## orthorhombic Zr<sub>2</sub>VRu<sub>3</sub>Si<sub>3</sub> [Amm2, orthorhombic]
DFT-PBEsol results
density of electronic states g(E) within roughly 0.2 eV on either side of the Fermi level: 0.652 states/eV per atom
spin polarization near the Fermi level: 9.20 %
largest local magnetic moment (spin contribution): 0.713 Bohr magnetons

## hexagonal CrN [P-6m2, hexagonal], (11-20) in-plane biaxial strain of +2.4%
DFT-PBEsol results
density of electronic states g(E) within roughly 0.2 eV on either side of the Fermi level: 0.712 states/eV per atom
mean Fermi velocity ⟨v<sub>F</sub>⟩: 3.285 10⁵ m/s

## monoclinic K<sub>2</sub>PbSiTe<sub>4</sub> [C2/m, monoclinic], (001) in-plane biaxial strain of +1.5%
DFT (r2SCAN) results
density of electronic states g(E) within roughly 0.2 eV on either side of the Fermi level: 0.454 states/eV per atom

## monoclinic Ta<sub>3</sub>Nb<sub>2</sub>C<sub>5</sub> [C2/m, monoclinic], ε<sub>biax</sub> = +2.4% in the (010) plane, all other strains zero
AM05 results
density of electronic states g(E) within roughly 0.2 eV on either side of the Fermi level: 0.349 states/eV per atom

## WVS2Se2 [No. 156]
DFT-PBEsol results
density of electronic states g(E) within roughly 0.2 eV on either side of the Fermi level: 0.432 states/eV per atom
spin polarization near the Fermi level: -21.61 %
largest local magnetic moment (spin contribution): 0.404 Bohr magnetons

## tr3-CaSi<sub>2</sub>, initially R-3m, polymorph 1
PBEsol+D3(BJ) results
density of electronic states g(E) within roughly 0.2 eV on either side of the Fermi level: 0.253 states/eV per atom
mean Fermi velocity ⟨v<sub>F</sub>⟩: 4.058 10⁵ m/s

## orthorhombic BaPb [Cmcm, orthorhombic]
LDA+SOC results
density of electronic states g(E) within roughly 0.2 eV on either side of the Fermi level: 0.467 states/eV per atom
mean Fermi velocity ⟨v<sub>F</sub>⟩: 3.449 10⁵ m/s

## cubic Si<sub>3</sub>Sn [Fm-3m, cubic]
WC results
density of electronic states g(E) within roughly 0.2 eV on either side of the Fermi level: 0.527 states/eV per atom
mean Fermi velocity ⟨v<sub>F</sub>⟩: 12.89 10⁵ m/s

## V2AlC MAX phase [P63/mmc], +1.2% uniaxial strain along [11-20]
DFT (r2SCAN) results
density of electronic states g(E) within roughly 0.2 eV on either side of the Fermi level: 0.550 states/eV per atom
E<sub>strained</sub> − E<sub>unstrained</sub>: 1.596 meV per atom
tension-positive uniaxial stress: 3.514 GPa

## trigonal Pt<sub>4</sub>CoAl<sub>3</sub> [P3m1, trigonal], lattice parameters set to Rh<sub>4</sub>CoAl<sub>3</sub> values
DFT (r2SCAN) results
density of electronic states g(E) within roughly 0.2 eV on either side of the Fermi level: 0.415 states/eV per atom
spin polarization near the Fermi level: -5.62 %
largest local magnetic moment (spin contribution): 1.480 Bohr magnetons

## hexagonal EuAg<sub>5</sub> [P6/mmm, hexagonal], (0001) in-plane biaxial strain of +0.5%
DFT-PBE results
remark: doubtful
density of electronic states g(E) within roughly 0.2 eV on either side of the Fermi level: 0.882 states/eV per atom
spin polarization near the Fermi level: 54.00 %

## orthorhombic TiWAl<sub>4</sub> [Amm2, orthorhombic], +1% axial strain in the [001] direction
RPBE results
density of electronic states g(E) within roughly 0.2 eV on either side of the Fermi level: 0.609 states/eV per atom

## tetragonal HfTiN<sub>2</sub> [P4/mmm, tetragonal]
PW91 results
density of electronic states g(E) within roughly 0.2 eV on either side of the Fermi level: 0.419 states/eV per atom
mean Fermi velocity ⟨v<sub>F</sub>⟩: 7.203 10⁵ m/s

## body-centered cubic Mo
DFT (LDA) results
density of electronic states g(E) within roughly 0.2 eV on either side of the Fermi level: 0.627 states/eV per atom
mean Fermi velocity ⟨v<sub>F</sub>⟩: 8.069 10⁵ m/s
polycrystalline shear modulus in the Voigt-Reuss-Hill approximation: 126.1 GPa
Hill-averaged Young's modulus: 330.5 GPa
elastic modulus C<sub>11</sub>: 507.3 GPa
elastic modulus C<sub>12</sub>: 181.9 GPa
expt.: shear modulus = 116 GPa (bcc), Young's modulus = 332 GPa (nanoindentation), C11 = 460 GPa (bcc), C12 = 176 GPa (bcc, single crystal, 298 K)

## rhombohedral CdCuO<sub>2</sub> [R3m, rhombohedral], +0.5% axial strain in the [0001] direction
DFT (LDA) results
density of electronic states g(E) within roughly 0.2 eV on either side of the Fermi level: 0.817 states/eV per atom
mean Fermi velocity ⟨v<sub>F</sub>⟩: 1.902 10⁵ m/s
largest local magnetic moment (spin contribution): 0.000 Bohr magnetons

## rhombohedral ZrCoGe<sub>2</sub>Si<sub>2</sub> [R3m, rhombohedral]
DFT-PBE results
density of electronic states g(E) within roughly 0.2 eV on either side of the Fermi level: 0.301 states/eV per atom

## cubic PdO [F-43m, cubic]
DFT-PBEsol results
density of electronic states g(E) within roughly 0.2 eV on either side of the Fermi level: 1.632 states/eV per atom
mean Fermi velocity ⟨v<sub>F</sub>⟩: 3.003 10⁵ m/s

## monoclinic Ta<sub>3</sub>NbC<sub>4</sub> [C2/m, monoclinic]
DFT (LDA) results
density of electronic states g(E) within roughly 0.2 eV on either side of the Fermi level: 0.344 states/eV per atom

## tetragonal PrNi<sub>2</sub>Sb<sub>2</sub> [I4/mmm, tetragonal]
PBE+U results
remark: not the ground state; doubtful: the cell isn't fully relaxed
density of electronic states g(E) within roughly 0.2 eV on either side of the Fermi level: 0.397 states/eV per atom
spin polarization near the Fermi level: -1.66 %
largest local magnetic moment (spin contribution): 1.929 Bohr magnetons

## trigonal GaBSb<sub>2</sub> [P3m1, trigonal]
DFT (r2SCAN) results
density of electronic states g(E) within roughly 0.2 eV on either side of the Fermi level: 0.059 states/eV per atom

## VMo2CrN4 [P-6m2], on the lattice of TaMo2CrN4
DFT-PBE results
remark: doubtful
density of electronic states g(E) within roughly 0.2 eV on either side of the Fermi level: 0.511 states/eV per atom

## rhombohedral Sr<sub>2</sub>Hg<sub>4</sub>CdIn [R-3m, rhombohedral]
DFT-PBEsol results
density of electronic states g(E) within roughly 0.2 eV on either side of the Fermi level: 0.431 states/eV per atom

## trigonal Ti<sub>2</sub>MoN<sub>3</sub> [P-3m1, trigonal]
SCAN results
density of electronic states g(E) within roughly 0.2 eV on either side of the Fermi level: 0.497 states/eV per atom

## tetragonal TaNbSe<sub>5</sub> [I4mm, tetragonal], pressure: 2 GPa
DFT-PBEsol results
density of electronic states g(E) within roughly 0.2 eV on either side of the Fermi level: 0.495 states/eV per atom